Simulation summary

crystal & symmetry & system & theory & remark & result & experiment \\
\hline
trigonal PtSSe & P3m1 & +3% biaxial strain in the (0001) plane & r2SCAN+rVV10 & - & strain normal to the (0001) plane -6.495 % & - \\
orthorhombic LaNi4Al & Cmmm & - & GGA-PBEsol & - & volume 14 Å³/atom & - \\
tetragonal In2AlSe4 & I-4 & - & r²SCAN & - & volume 29 Å³/atom & - \\
In3Y3RhCuZn & P-62c & - & GGA-PBEsol & - & volume 21 Å³/atom & - \\
rhombohedral ordered Hg0.2Zn0.8S0.4Te0.6 & R3m & +1% biaxial strain in the (0001) plane & r²SCAN & - & energy relative to the unstrained cell 1.482 meV/atom; mean in-plane stress, positive in tension 0.946 GPa & - \\
orthorhombic ordered Hf0.5Ti0.5PdNiAl & Pmn21 & +2% biaxial strain in the (001) plane & r²SCAN & - & lattice constant a 4.427 Å; lattice constant b 8.888 Å; lattice constant c 5.964 Å; density 8.641 g/cm³; mean distance to the nearest neighbour 2.611 Å; shortest distance from Al to its first shell of neighbours 2.597 Å & - \\
tetragonal InPd6Te & P4/mmm & +2% uniaxial strain along [110] & optB88-vdW & - & density of states within about 0.2 eV of the Fermi level 0.604 states/eV per atom; energy relative to the unstrained cell 1.892 meV/atom; uniaxial stress, positive in tension 1.748 GPa & - \\
NaLi2Rh3Te6 & R-3 & - & TASK & - & electron effective mass 0.48 m_e & - \\
monoclinic ordered Mg0.4Cd0.4Zn0.2S & Cm & - & MACE-MPA-0 (machine-learned potential) & - & bulk modulus 56 GPa & - \\
trigonal FrLi3S2 & P-3m1 & - & GGA-PBEsol & - & lowest optical phonon at the zone centre (negative if imaginary) -65.03 cm⁻¹; mean electronic relative permittivity 3.105; long-wavelength refractive index (mean over directions) 1.762; birefringence (extraordinary less ordinary index) -0.066 & - \\
tetragonal MnGe4S5 & I4 & - & PBEsol+U+SOC & not the ground state & largest spin moment on one atom 4.498 μB; largest orbital moment on one atom, in size 0.004 μB & - \\
C2H8FN4O4P & Cc & at 1.5 GPa & r2SCAN+D3(BJ)-ATM & - & volume 9 Å³/atom & C2H8FN4O4P (Cc) at ambient pressure: volume = 9.40 Å³/atom (120 K, diffraction) \\